Calculated properties

| formula | space group | case | observed | method | remark | result |
|---|---|---|---|---|---|---|
| trigonal Co1 Ni1 Pt2 | P3m1, No. 156 | ε_biax = +3% in the (0001) plane, all other strains zero | - | LDA | - | D(E) averaged from about 0.2 eV below to about 0.2 eV above EF 1.257 states/eV per atom; average Fermi velocity 2.939 10⁵ m/s; spin polarization near the Fermi level -64.78 %; largest atomic spin magnetic moment 1.944 μ_B |
| trigonal Nb1 Se3 Te1 Ti1 | P3m1, No. 156 | -1.5% (0001) biaxial strain | - | r2SCAN+rVV10 | doubtful: the average over energy may be far from the value at the Fermi level itself, and can even change the other way | D(E) averaged from about 0.2 eV below to about 0.2 eV above EF 0.708 states/eV per atom |
| monoclinic ordered NbAs₀.₂₅P₀.₇₅ | C2, No. 5 | - | - | PBEsol | - | volume 16 Å^3/atom |
| CuP2 | P21/c | +2.25% shear strain between [010] and [001] | - | LDA | doubtful | harmonic average of the effective mass of holes over crystal directions 0.360 m_e |
| MoTi2Se6 | C2/m | - | - | rev-vdW-DF2 | - | computed VBM–CBM gap 0.0 eV |
| trigonal ordered Cd₀.₅Hg₀.₅S₀.₅Te₀.₅ | P3m1, No. 156 | -1% (0001) biaxial strain | - | PBEsol | - | E(ε) − E(0) 1.574 meV/atom; half-trace of the in-plane stress tensor (compression negative) -0.787 GPa |
| orthorhombic ordered Hf₀.₂₅Zr₀.₇₅Si | Pmmm, No. 47 | - | - | PBE | - | E_f -0.5 eV atom⁻¹ |
| tetragonal Br1 Cl2 K3 | I4/mmm, No. 139 | - | - | PBEsol | without LO-TO splitting | highest phonon wavenumber at q = 0 (without LO–TO splitting) 144 cm-1 |
| tetragonal ordered In₀.₅Al₀.₅P | P4̄m2, No. 115 | +2% (001) biaxial strain | - | GFN1-xTB (tight binding) | - | volume 24 Å^3/atom |
| rhombohedral Al1 In1 Mg1 O4 | R3m, No. 160 | +1% uniaxial strain parallel to [11̄00] | - | r2SCAN | - | me* 0.32 m_e |
| trigonal Co1 Ni1 Te2 | P3̄m1, No. 164 | +1% uniaxial strain parallel to [0001] | - | PBE | - | volume 18 Å^3/atom |
| hexagonal Mo3 Re1 S8 | P6̄m2, No. 187 | +1.5% (0001) biaxial strain | - | PBE+D3(BJ) | - | unit-cell edge length a 3.194 Å; lattice constant c 23.87 Å; crystallographic density Dx 5.750 g/cm^3; average nearest-neighbor distance 2.405 Å; shortest Mo–neighbor distance in the first coordination shell 2.410 Å; longest Mo bond length in the first coordination shell 2.411 Å |
| Sc2InN3 | C2/m | -2.4% biaxial strain in the (001) plane, other dimensions held | - | LDA | - | me* 0.38 m_e |
| monoclinic ordered Sn₀.₂₅Si₀.₅Ge₀.₂₅O₂ | C2, No. 5 | - | - | MACE-MPA-0+D3(BJ) (machine-learned potential) | - | volume 15 Å^3/atom |
| rhombohedral Mo1 S1 Te1 | R3m, No. 160 | - | - | SCAN | doubtful: it includes the strain energy of another functional's geometry | E_f -0.6 eV atom⁻¹ |
| orthorhombic Pt1 Si4 Zr1 | Amm2, No. 38 | pressurized to 12 GPa | - | r2SCAN | - | D(E) averaged from about 0.2 eV below to about 0.2 eV above EF 0.408 states/eV per atom |
| orthorhombic Dy4 Ge7 Ni3 P1 | Pmm2, No. 25 | - | - | PBE | - | E_f -0.7 eV atom⁻¹ |
| Pb2HfTiO6 | Pmm2 | +1% biaxial strain in the (001) plane, other dimensions held | - | PET-MAD-S 1.6 (machine-learned potential) | - | E(ε) − E(0) 2.764 meV/atom; half-trace of the in-plane stress tensor (compression negative) 3.200 GPa |
| rhombohedral YAlO₃ (yttrium orthoaluminate) | R3̄c, No. 167 | +0.5% uniaxial strain parallel to [0001] | - | PET-OMat-S (machine-learned potential) | - | E(ε) − E(0) 0.271 meV/atom; uniaxial stress σ (positive in tension) 1.621 GPa |
| rock-salt MgS | Fm-3m | -1% biaxial strain in the (001) plane | unstrained MgS (Fm-3m): density = 2.68 g/cm³ (pycnometry) | PBEsol | - | crystallographic density Dx 2.733 g/cm^3; average nearest-neighbor distance 2.564 Å; shortest S–neighbor distance in the first coordination shell 2.564 Å; longest S bond length in the first coordination shell 2.604 Å; out-of-plane strain ε⊥ for the (001) orientation 0.545 % |
| Ag2VO2F | P-1 | - | - | PBE+U | - | net magnetic moment μ 0.0 Bohr magnetons per atom |
| alpha-silicon nitride | - | -1.5% (112̄0) biaxial strain | - | PET-OMat-S (machine-learned potential) | - | E(ε) − E(0) 6.848 meV/atom; half-trace of the in-plane stress tensor (compression negative) -6.947 GPa |
| monoclinic Co2 Rh1 | C2/m, No. 12 | -3% uniaxial strain parallel to [010] | - | LDA | - | net magnetic moment μ 1.0 Bohr magnetons per atom |
| hexagonal C3 Mo1 Nb1 W1 | P6̄m2, No. 187 | P6̄m2 chemical order, 0% hetero-pairs | - | PBE | - | E_f -0.2 eV atom⁻¹ |
| rhombohedral Ge1 O6 W1 Zn2 | R3, No. 146 | - | - | PBE | - | computed minimum direct band gap 2.018 eV |
| rhombohedral Re1 S1 Te1 | R3m, No. 160 | - | Re1 S1 Te1 (F-43m): volume = 21.11 Å³/atom (296 K, diffraction) | r2SCAN+D3(BJ) | - | volume 21 Å^3/atom |
| trigonal Hf1 Se1 Te1 | P3̄m1, No. 164 | - | - | LDA | doubtful: it includes the strain energy of another functional's geometry | E_f -0.9 eV atom⁻¹ |
| Sn | Pm-3m | - | Sn (I41/amd): volume = 27.06 Å³/atom (298 K, diffraction) | optB88-vdW | - | volume 30 Å^3/atom |
| trigonal I6 Pb2 Zn1 | P3m1, No. 156 | same cell size and shape as Pb₂CdI₆ | - | rev-vdW-DF2 | - | computed minimum direct band gap 1.522 eV |
| IrAg3N | Pm-3m | - | - | PBE | - | volume 16 Å^3/atom |
| PtO₂ (platinum(IV) oxide) | - | freestanding sheet, biaxially strained in plane by +1.6% | - | LDA | - | VBM depth below vacuum 7.0 eV |
| trigonal Be3 Cd3 S1 Se5 | P3m1, No. 156 | - | - | PBE | - | harmonic average of the effective mass of holes over crystal directions 0.416 m_e |